Simulation summary

tetragonal intermetallic NiCu₂Ru [P4/mmm, No. 123]
functional: PET-OMat-S (machine-learned potential)
single-crystal elastic constant C44: 96.46 GPa
ν (Hill average): 0.356
polycrystalline longitudinal sound velocity: 4.922 km/s
shear sound speed (polycrystalline): 2.326 km/s
Debye temperature derived from elastic moduli: 338.3 K

orthorhombic La₂NCl₃ [Ibam, No. 72], +1% (001) biaxial strain
functional: DFT (PBEsol)
E_strain: 1.228 meV/atom
average in-plane stress (tensile positive): 0.916 GPa

orthorhombic BiTaO₄ (bismuth tantalum oxide) [Cmmm, No. 65]
functional: LAK
calculated minimum direct band gap: 2.247 eV
experiment: BiTaO4 (P-1): band gap 3.06 eV (powder, UV-vis diffuse reflectance)

rhombohedral CuAuTe₂ (copper gold telluride) [R3̄m, No. 166], using the CuSbTe₂ cell parameters
functional: WC
density of states within about 0.2 eV of the Fermi energy: 0.573 states/eV per atom
average electron speed at the Fermi level: 7.533 10⁵ m/s

orthorhombic Si₃Ge₂Sn [Imm2, No. 44], -1% (001) biaxial strain
functional: GFN1-xTB (tight binding)
E_strain: 1.616 meV/atom
average in-plane stress (tensile positive): -1.085 GPa

monoclinic intermetallic NbMoIr₃Co₃ [Pm, No. 6]
functional: MACE-MPA-0 (machine-learned potential)
volume per atom: 13.5 Å³ per atom

orthorhombic Pb₂FeNbO₆ (lead iron niobium oxide) [Pmm2, No. 25], AFM, alternating (010) planes
functional: LAK
net magnetic moment μ: 0.00 μ_B/atom

tetragonal Cs₂HgF₄ (cesium mercury fluoride) [I4/mmm, No. 139], -3% (001) biaxial strain
functional: DFT (LDA)
E_strain: 7.954 meV/atom
average in-plane stress (tensile positive): -2.224 GPa

tetragonal SrAg₂Si₂ (strontium silver silicide) [I4/mmm, No. 139], +2% (001) biaxial strain
functional: PET-MAD-S 1.6 (machine-learned potential)
volume per atom: 20.7 Å³ per atom
experiment: unstrained SrAg2Si2 (I4/mmm): volume 20.11 Å³/atom (diffraction)

TiWCN [R3m]
functional: SevenNet-0 (machine-learned potential)
remark: doubtful: it relaxed to a cell whose proportions differ from the given one's by over 8%; without LO-TO splitting
top zone-centre optical mode: 602 cm^-1

rhombohedral LiMn₃Fe₂O₈ (lithium manganese iron oxide) [R3m, No. 160], P = 3 GPa
functional: RPBE
net magnetic moment μ: 0.86 μ_B/atom

monoclinic TiSiN₂O [Cc, No. 9], +2.4% (001) biaxial strain
functional: DFT (PBEsol)
remark: without LO-TO splitting
top zone-centre optical mode: 916 cm^-1

monoclinic WGeO₄ [P2/c, No. 13]
functional: DFT (r2SCAN)
calculated Eg: 2.22 eV

Ca₂ZnCl₆ (calcium zinc chloride), atomically thin sheet
functional: DFT (PBE)
VBM depth below vacuum: 7.88 eV

MgAl2 [Fd-3m]
functional: SCAN
volume per atom: 18.5 Å³ per atom

monoclinic Hf₂Zr₃Se₁₀ (hafnium zirconium selenide) [C2/m, No. 12], under uniaxial strain of -0.75% in the [010] direction
functional: DFT (PBE)
volume per atom: 22.3 Å³ per atom

orthorhombic RbYOS [Pmm2, No. 25]
functional: DFT (r2SCAN)
ΔHf: -2.29 eV per atom

WMo3N4 [P2/m], +2.4% biaxial strain in the (010) plane, other dimensions held
functional: r²SCAN+D3(BJ)-ATM
density of states within about 0.2 eV of the Fermi energy: 0.488 states/eV per atom

tetragonal BaSrZr₂O₆ (barium strontium zirconium oxide) [P4/mmm, No. 123]
functional: DFT (PBE)
remark: doubtful: it includes the strain energy of another functional's geometry
ΔHf: -3.24 eV per atom

C15 TiCo₂
functional: DFT (PBEsol)
density of states within about 0.2 eV of the Fermi energy: 1.360 states/eV per atom

hexagonal intermetallic Lu₃NiGa₅ [P6̄2m, No. 189], under uniaxial strain of -0.5% in the [0001] direction
functional: DFT (PBE)
volume per atom: 18.5 Å³ per atom

zinc-blende GaSb [F-43m]
functional: DFT (LDA)
remark: doubtful: the gap is so narrow that the bands may be crossed or inverted
calculated minimum direct band gap: 0.079 eV
experiment: band gap 0.68 eV (zinc-blende, direct)

NbWS4 [Cm], -1.2% biaxial strain in the (100) plane
functional: PBE+D3(BJ)
density of states within about 0.2 eV of the Fermi energy: 0.461 states/eV per atom
E_strain: 4.694 meV/atom
average in-plane stress (tensile positive): -3.330 GPa

monoclinic RuPd₂NiGe₄ (ruthenium palladium nickel germanide) [Pm, No. 6]
functional: DFT (PBEsol)
ΔHf: -0.41 eV per atom